{"compound": "AlInN2", "space_group": "R-3m", "system": "+1.5% uniaxial strain along [0001]", "method": "DFT (LDA)", "strain energy [meV/atom]": 3.126, "σ_uniaxial (tensile > 0) [GPa]": 6.802}
{"compound": "MnCoNi2B2", "space_group": "Fmm2", "method": "MACE-MPA-0 (machine-learned potential)", "formation energy from the elements [eV atom⁻¹]": -0.3}
{"compound": "YFe3GaBi", "space_group": "P-6m2", "system": "in the YRu3GaBi lattice", "method": "DFT-PBEsol", "remark": "doubtful", "net magnetization [μ_B/atom]": 1.1}
{"compound": "Ge2Ga2Te5", "space_group": "P-3m1", "system": "at 3 GPa", "method": "LDA (VWN)", "density of states at the Fermi level [states/eV per atom]": 0.396}
{"compound": "Mn2Ni4ZnGe", "space_group": "C2/m", "system": "+2.4% uniaxial strain parallel to [001]", "method": "MACE-MPA-0 (machine-learned potential)", "strain energy [meV/atom]": 1.680, "σ_uniaxial (tensile > 0) [GPa]": 1.778}
{"compound": "Pb2SnTiO6", "space_group": "R3m", "method": "DFT-PBE", "remark": "without LO-TO splitting", "highest-frequency Γ mode without LO–TO splitting [cm-1]": 739}
{"compound": "GeTiO4", "space_group": "Cmmm", "method": "HSEsol", "computed minimum vertical band gap [eV]": 2.794}
{"compound": "Ru", "method": "DFT-PBEsol", "DOS near E_F (about ±0.2 eV) [states/eV per atom]": 0.768, "average band velocity magnitude at E_F [10⁵ m/s]": 6.998}
{"compound": "Se5S", "space_group": "P1", "system": "+2% uniaxial strain parallel to [001]", "method": "r²SCAN+D3(BJ)", "lattice parameter b [Å]": 6.493, "lattice parameter c [Å]": 6.695, "calculated density [g/cm^3]": 4.383, "average nearest-neighbor distance ⟨d_NN⟩ [Å]": 2.304, "shortest S–neighbor distance in the first coordination shell [Å]": 2.230, "longest center-to-vertex distance in the S coordination polyhedron [Å]": 2.234}
{"compound": "WMo3S3Se5", "space_group": "P3m1", "system": "under biaxial strain of +1.6% in the (0001) plane", "method": "GFN1-xTB (tight binding)", "volume per atom [Å³/atom]": 19}
{"compound": "SiZr2GeO8", "space_group": "Pmm2", "system": "at 0.5 GPa", "method": "SevenNet-l3i5+D3(BJ) (machine-learned potential)", "volume per atom [Å³/atom]": 10}
{"compound": "monoclinic CoGe", "space_group": "C2/m", "method": "MACE-MPA-0 (machine-learned potential)", "volume per atom [Å³/atom]": 13}
{"compound": "Ti2V2Si3Pd", "space_group": "Pmmm", "method": "DFT-PBE", "formation energy from the elements [eV atom⁻¹]": -0.5}
{"compound": "VAlO3", "space_group": "R3c", "system": "alternating spin-up and spin-down (0001) planes", "method": "DFT-PBE", "calculated density [g/cm^3]": 4.409, "average nearest-neighbor distance ⟨d_NN⟩ [Å]": 1.899}
{"compound": "Sb4Te3Se3", "space_group": "Cm", "system": "under biaxial strain of -2.25% in the (001) plane", "method": "DFT (LDA)", "volume per atom [Å³/atom]": 28}
{"compound": "Sn2Ge2SSe3", "space_group": "Pm", "system": "under biaxial strain of +1.5% in the (001) plane", "method": "r²SCAN+rVV10", "electron effective mass [m0]": 0.36}
{"compound": "InGaN2", "space_group": "P3m1", "system": "+3.6% shear strain between [0001] and [1-100]", "expt.": "In0.5Ga0.5N (alloy, wurtzite, P63mc): band gap = 1.75 eV (film, 295 K, optical absorption)", "method": "DFT-PBEsol", "computed band-gap energy [eV]": 0.3}
{"compound": "perovskite CsCdF3", "system": "in the CsHgF3 lattice", "method": "SCAN", "computed band-gap energy [eV]": 3.8}
{"compound": "MgDy2Mn2", "space_group": "P4/mbm", "method": "DFT-PBE", "formation energy from the elements [eV atom⁻¹]": 0.1}
{"compound": "TiV4Mo", "space_group": "F-43m", "system": "+1.6% uniaxial deformation along [001], cell otherwise fixed", "method": "DFT-PBEsol", "DOS near E_F (about ±0.2 eV) [states/eV per atom]": 1.367, "strain energy [meV/atom]": 2.517, "σ_uniaxial (tensile > 0) [GPa]": 3.810}
{"compound": "Ga5AlN6", "space_group": "Cm", "method": "DFT-PBE", "remark": "without LO-TO splitting", "highest-frequency Γ mode without LO–TO splitting [cm-1]": 709}
{"compound": "ReSSe", "space_group": "R3m", "method": "PBE+D3(BJ)", "formation energy from the elements [eV atom⁻¹]": -0.2}
{"compound": "GaAlP2", "space_group": "F-43m", "method": "GFN1-xTB (tight binding)", "ΔE relative to the R3m configuration [meV/atom]": 0.022}
{"compound": "Ag5Pb2O6", "space_group": "P-31m", "method": "DFT-PBE", "DOS near E_F (about ±0.4 eV) [states/eV per atom]": 0.115}